Simulation summary

Crystal, Symmetry, Case, Theory, Result, experiment
beta-KBH₄, -, -, rev-vdW-DF2, V/N 11.8 A^3/atom, volume = 12.01 Å³/atom (diffraction)
Heusler Ni₂TiGa, -, -, "PET-OMATPES (a learned potential that was trained on r2SCAN), at its own relaxed structure and not DFT's", V/N 12.4 A^3/atom, volume = 12.71 Å³/atom (diffraction)
LiYF4, I41/a, -, PBE0, frequency of the highest optical mode at Γ with LO–TO splitting 576 cm⁻¹, -
rock-salt TmTe, Fm3̄m, 4f electrons in the valence, r2SCAN+rVV10, transverse optical phonon frequency at the Γ point 134 cm⁻¹, zone-centre TO phonon = 115 cm⁻¹ (IR reflectivity)
Li₂SO₄·H₂O, P2₁, -, r2SCAN meta-GGA, V/N 10.2 A^3/atom, volume = 10.33 Å³/atom (diffraction)
LiSrAlF₆, P3̄1c, -, HSEsol, length of lattice vector a 5.040 Å; lattice constant c 10.200 Å, "a = 5.084, c = 10.21 Å (LiCaAlF6 type)"
MnSiO₃, P2₁/c, -, r2SCAN0, calculated band gap 5.47 eV, -
β-GaS, P63/mmc, -, PBE0, formation energy from the elements -0.77 eV per atom, formation enthalpy = -209.2 kJ/mol (298.15 K)